| Compound | Symmetry | Functional | Result | measured |
|---|---|---|---|---|
| GaSbO4 | #109 | HSEsol | volume 10 Å³ per atom | - |
| Hf2Br3Cl3 | #189 | r2SCAN+rVV10 | volume 28 Å³ per atom | - |
| W5Si3-type Cr5Si3 | - | DFT-PBE | energy of formation -0.3 eV per atom | formation enthalpy = -64 kcal/mol (298 K) |
| Zr5ZnSb3 | P63/mcm | r2SCAN+rVV10 | energy of formation -0.8 eV per atom | - |
| RbAu | #194 | DFT-PBE | density 5.18 g/cm³; energy above competing phases 36 meV/atom; cohesive energy 2.15 eV/atom | RbAu (CsCl type, Pm-3m): density = 6.78 g/cm³ |
| Nb2VGeB4 | #187 | DFT (r2SCAN) | net moment 0.0 μB per atom | - |
| CaF2 | P63/mmc | DFT-PBE | volume 13 Å³ per atom | CaF2 (Fm-3m): volume = 13.59 Å³/atom (298 K, diffraction) |
| KTaSe3 | P63mc | r2SCAN+rVV10 | volume 28 Å³ per atom | - |
| MnIn2GaO6 | #187 | DFT (r2SCAN) | volume 12 Å³ per atom | - |
| Cs2CeCl6 | #225 | DFT-PBE | volume 37 Å³ per atom | Cs2CeCl6 (P-3m1): volume = 32.48 Å³/atom (diffraction) |
| Mn2O3 | #15 | r2SCAN+rVV10 | computed least direct gap 0.54 eV | Mn2O3 (ζ, perovskite, P-1): band gap = 0.45 eV (direct) |
| Tl2CdTe2 | #72 | r2SCAN+rVV10 | net moment 0.0 μB per atom | - |